First-principles data

## KAg3TiSe4 (P-43m)
r2SCAN results
static permittivity: 6.4

## monoclinic ScYRb$_{2}$Se$_{4}$ (P2/m), +2.4% uniaxial strain along [001]
r2SCAN results
static permittivity: 13.3

## tetragonal Zn$_{4}$SSe$_{2}$Te (P-4m2)
GAM results
remark: doubtful
static permittivity: 12.1

## Ruddlesden-Popper Ba2ZrO4 (I4/mmm), at 9 GPa
r2SCAN results
static permittivity: 26.1

## hexagonal MgBaPH (P6$_{3}$mc), -3% biaxial strain in the (0001) plane
r2SCAN results
static permittivity: 11.9

## rhombohedral BiLi$_{2}$NaBr$_{6}$ (R-3), +0.75% biaxial strain in the (0001) plane
PBEsol results
static permittivity: 10.6

## Li2MgZnSb2 (P-4m2)
PBEsol results
remark: doubtful
static permittivity: 17.8

## monoclinic Lu$_{2}$C$_{3}$N$_{6}$ (C2/m)
PBEsol results
static permittivity: 11.3

## tetragonal MgO (magnesium monoxide) (I4/m)
r2SCAN results
static permittivity: 4.8
expt.: MgO (Fm-3m): static permittivity = 9.8 (bulk)

## CaMgPt2O6 (R3)
PBEsol results
remark: doubtful
static permittivity: 14.9

## cubic IrPbLiH$_{6}$ (F-43m)
PBEsol results
static permittivity: 54.1

## Cd2GeO4 (I-42m)
r²SCAN+D3(BJ)-ATM results
static permittivity: 7.9

## tetragonal BaNaSF (P4/nmm), +3.6% uniaxial strain along [001], other dimensions held
r2SCAN results
static permittivity: 12.4

## monoclinic AlIn$_{2}$ScN$_{4}$ (P2/m)
PBEsol results
static permittivity: 41.9

## Hf3SnO8 (P-43m)
r2SCAN results
static permittivity: 34.9
expt.: Hf3SnO8 (alloy, Pbcn): static permittivity = 13 (dielectric measurement)

## K2SnSeTe (P21/m)
r2SCAN results
static permittivity: 12.7